{"formula": "alpha-GeSe", "sg": "#62", "xc": "HSE06+D3", "average volume per atom [Å^3/atom]": 23.2, "experiment": "volume = 22.57 Å³/atom (diffraction)"}
{"formula": "Li2MgSe2", "sg": "P3m1", "xc": "r2SCAN+rVV10", "average volume per atom [Å^3/atom]": 20.2}